DFT results

Q: What does GGA-PBE give for monoclinic Cu7InO4 (C2/m)?
A: The calculated energy gap is 0.5 eV.

Task: estimate the r2SCANh result for orthorhombic CO6Si2 (C222).
Answer: calculated energy gap 7.5 eV

Task: estimate the GGA-PBE result for HfZr2Ta3N6 (Pmm2) (-1% biaxial strain in the (010) plane).
Answer: calculated energy gap 0.0 eV

Task: estimate the LDA result for Pb2HfTiO6 (R3m).
Answer: calculated energy gap 2.6 eV

Task: estimate the GW (G0W0 from PBE) result for trigonal IPb2Sb (P3m1).
Answer: calculated energy gap 0.5 eV

Q: What does GGA-PBE give for orthorhombic MgF2 (magnesium fluoride) (Pnma)?
A: The calculated energy gap is 6.1 eV.
Experimentally, MgF2 (P42/mnm) has a band gap of 12.4 eV (reflectance).

Q: What does HSEsol give for LiNbO3-type lithium tantalate?
A: The calculated energy gap is 5.2 eV.
As measured, LiTaO3 (R3c) has a band gap of 4.8 eV.

Q: What does MS2 give for cubic AsLiMg (F-43m) (ε = +1.5% along [001], all other strain components zero)?
A: The calculated energy gap is 1.6 eV.